Simulation summary

- Hf2InTe4 (space group P2/m): HSE06 V/N 33.9 A^3/atom
- C17Fe5PdO16 (space group P-1): BEEF-vdW (remark: doubtful: it includes the strain energy of another functional's geometry) enthalpy of formation -0.69 eV/atom
- ScAuSn₅ (space group P4/mmm), in the unit cell of ScAuIn₅: r2SCAN mean NN distance 2.935 angstrom, average distance from the Sn site to its first coordination shell 3.178 angstrom
- RaCrS₂ (space group P4/nmm), FM: PBEsol enthalpy of formation -1.25 eV/atom
- SrAg₂Te₂ (space group P3̄m1): PBEsol enthalpy of formation -0.71 eV/atom
- ZnPb4S2Se3 (space group I-4m2), on the lattice of ZnHg4S2Se3: PBEsol electronic density of states near the Fermi level (within about 0.2 eV) 0.207 states/eV per atom
- velikite (Cu₂HgSnS₄), biaxial ε∥ = -1%, (001) plane: PBEsol E(ε) − E(0) 1.014 meV/atom, average in-plane stress (σxx + σyy)/2 (tensile > 0) -0.744 GPa
- NaCaTlSn (space group F4̄3m): WC theoretical min. direct gap 0.373 eV
- GeTiSe3 (space group R-3), at 4.5 GPa: rev-vdW-DF2 electronic density of states near the Fermi level (within about 0.2 eV) 0.509 states/eV per atom, largest on-site spin moment 0.000 μ_B
- diplatinum silicide (space group I4/mmm): r2SCAN+SOC electronic density of states near the Fermi level (within about 0.2 eV) 0.253 states/eV per atom
- Tl₂CaMn₂Te₄ (space group C2/m): PET-OMat-S (machine-learned potential) V/N 33.5 A^3/atom
- VMoSe₄ (space group Cm): HSE06+D3(BJ) enthalpy of formation -0.74 eV/atom
- SiSn (space group F-43m), -0.75% biaxial strain in the (111) plane: PBEsol+SOC hole conductivity effective mass (directional harmonic mean) 0.077 m_0
- Zr₃Ir₂Si₄ (space group C2/m): PBEsol enthalpy of formation -0.97 eV/atom
- NaZnAs (space group P6₃/mmc): r2SCAN hole conductivity effective mass (directional harmonic mean) 0.150 m_0
- HgZn₄S₂Se₃ (space group R3m): Stillinger-Weber (force field) elastic modulus C44 25.03 GPa, νH 0.329, longitudinal wave speed cL in a polycrystal 4.409 km s⁻¹, transverse wave speed cT in a polycrystalline solid 2.226 km s⁻¹, Debye temperature derived from elastic moduli 262.8 K
- HfTiCl₆ (space group Fm3̄m): sX-LDA largest on-site spin moment 1.640 μ_B
- ZnHgSe₂ (space group P2₁/m): rev-vdW-DF2 electron effective mass 0.08 m_0
- fcc palladium: SevenNet-l3i5 (machine-learned potential) V/N 15.5 A^3/atom [measured: volume 14.75 Å³/atom (diffraction)]
- AgCa2AlTe4 (space group I-42m): MACE-MPA-0 (machine-learned potential) (remark: without LO-TO splitting) ω_max(Γ) 260 cm-1
- neptunium trihydride (space group P3̄m1): LDA electronic density of states near the Fermi level (within about 0.4 eV) 1.240 states/eV per atom
- stannite-type Cu₂CdGeTe₄, uniaxial [001] strain of +1%: PET-OMat-S (machine-learned potential) E(ε) − E(0) 0.298 meV/atom, uniaxial stress (tension positive) 0.319 GPa
- Ga₂TeSe₄ (space group C2/m): HSE06+D3 electron effective mass 0.37 m_0
- Ni₂AuIn (space group F4̄3m): PBEsol enthalpy of formation 0.01 eV/atom
- FePb₄ (space group P4/mcc): r2SCAN theoretical electronic band gap 0.00 eV
- Ta2WB6 (space group R-3m), +1% uniaxial strain along [11-20]: LAK electronic density of states near the Fermi level (within about 0.2 eV) 0.347 states/eV per atom
- thiourea (CH4N2S) phase VI (space group Pnma): HSE06+D3 electron effective mass 1.76 m_0
- Sr₃Ga₃Ge₂TaO₁₄ (space group P321), biaxial ε∥ = +1%, (0001) plane: TM (remark: doubtful) hole conductivity effective mass (directional harmonic mean) 3.169 m_0
- Sc₃YGaN₅ (space group Imm2): PET-MAD-S 1.6 (machine-learned potential) enthalpy of formation -1.71 eV/atom
- Pt2Ta2SSe7 (space group P3m1): HSE06+D3(BJ) theoretical electronic band gap 0.00 eV
- α′-CoFe: mTASK electronic density of states near the Fermi level (within about 0.2 eV) 0.196 states/eV per atom, average band velocity magnitude at EF 9.883 10⁵ m/s, spin polarization around the Fermi energy 13.76 %, largest on-site spin moment 3.029 μ_B [measured: ordered moment 3 μB (CuZn type, for Fe, ordered state)]
- Co₃AgCu₃ (space group I4mm): PBEsol V/N 11.7 A^3/atom